Simulation summary

r²SCAN gives TiNi3 [Pm-3m] (on the lattice of TiPt3) a bulk modulus of 38 GPa.
r²SCAN gives Al5BN6 [P3m1] a calculated smallest direct gap of 4.693 eV.
PBEsol+SOC gives WZr4C5 [R-3m] a density of states within about 0.2 eV of the Fermi level of 0.246 states/eV per atom.
PET-OMAD-S (machine-learned potential) predicts that zinc blende CdTe [F-43m] ((110)-plane biaxial strain: +0.5%) (remark: without LO-TO splitting) has a highest zone-center phonon frequency of 143 cm⁻¹. Experimentally, unstrained CdTe (F-43m) has a highest zone-centre phonon of 141 cm⁻¹ (Raman scattering).
PBEsol predicts that cubic Na3SbSe4 (remark: doubtful: it includes the strain energy of another functional's geometry) has a formation energy of -0.70 eV per atom.
PBE gives L12 NiFe3 [Pm-3m] (uniaxial [001] strain of +1%, laterally clamped) a net magnetic moment of 1.83 μB per atom.
PBEsol gives ordered ScIn0.5Ga0.5O3 [R3] (uniaxially strained by -1.5% along [1-100]) a volume of 11.3 Å³ per atom.
r²SCAN predicts that a 2D sheet of TiS2 has an electron affinity of 5.74 eV.